Computed values

Crystal & Symmetry & Case & Theory & Remark & Result & experiment \\
\hline
ZrPtSi$_2$ & #31 & under biaxial strain of +1.2% in the (001) plane & DFT (PBEsol) & - & N(E) within ~0.2 eV of E$_F$ 0.285 states/eV per atom; strain energy 4.025 meV per atom; average of the two in-plane principal stresses (tension taken as positive) 3.437 GPa & - \\
MoWP2I2 & P-6m2 & - & rVV10 & - & N(E) within ~0.2 eV of E$_F$ 0.691 states/eV per atom & - \\
FeMnO$_3$ & #148 & - & DFT (PBE) & - & N(E) within ~0.2 eV of E$_F$ 0.372 states/eV per atom; near-E$_F$ spin polarization -99.98 %; highest spin moment of any atom 3.508 Bohr magnetons & - \\
CeTe & Fm-3m & -1.5% biaxial strain in the (001) plane & DFT (PBEsol) & - & N(E) within ~0.2 eV of E$_F$ 3.588 states/eV per atom; average v$_F$ 1.042 10⁵ m/s; near-E$_F$ spin polarization 69.96 %; highest spin moment of any atom 0.690 Bohr magnetons; strain energy 7.571 meV per atom; average of the two in-plane principal stresses (tension taken as positive) -2.904 GPa & unstrained CeTe (Fm-3m): ordered moment 0.3 μB (for Ce) \\
L12 SiNi$_3$ & - & using the PtNi$_3$ cell parameters & WC & doubtful & N(E) within ~0.2 eV of E$_F$ 0.519 states/eV per atom & - \\
FePt$_2$Ni & #123 & - & vdW-DF-C09 & - & N(E) within ~0.2 eV of E$_F$ 0.850 states/eV per atom; average v$_F$ 3.478 10⁵ m/s; near-E$_F$ spin polarization -54.18 %; highest spin moment of any atom 3.218 Bohr magnetons & - \\
NbMoSe$_4$ & - & nanosheet & DFT (PBE) & - & N(E) within ~0.2 eV of E$_F$ 0.637 states/eV per atom & - \\
Nb$_6$InSn & #200 & - & DFT (PBE) & doubtful: the k-mesh, or the interpolation on it, may be too coarse & N(E) within ~0.2 eV of E$_F$ 1.551 states/eV per atom & - \\
Ti3Pd3Ga2B & Amm2 & - & DFT (PBE) & - & N(E) within ~0.2 eV of E$_F$ 0.683 states/eV per atom & - \\
InAgF$_2$Cl$_2$ & #99 & 3 GPa & DFT (PBE) & - & N(E) within ~0.2 eV of E$_F$ 0.205 states/eV per atom & - \\
ScAl$_2$As$_3$ & #187 & using the ScAl$_2$P$_3$ cell parameters & MS2 & - & N(E) within ~0.2 eV of E$_F$ 0.191 states/eV per atom & - \\
NaGaOTe & #160 & 2 GPa & PBE+D4 & - & N(E) within ~0.2 eV of E$_F$ 0.567 states/eV per atom & - \\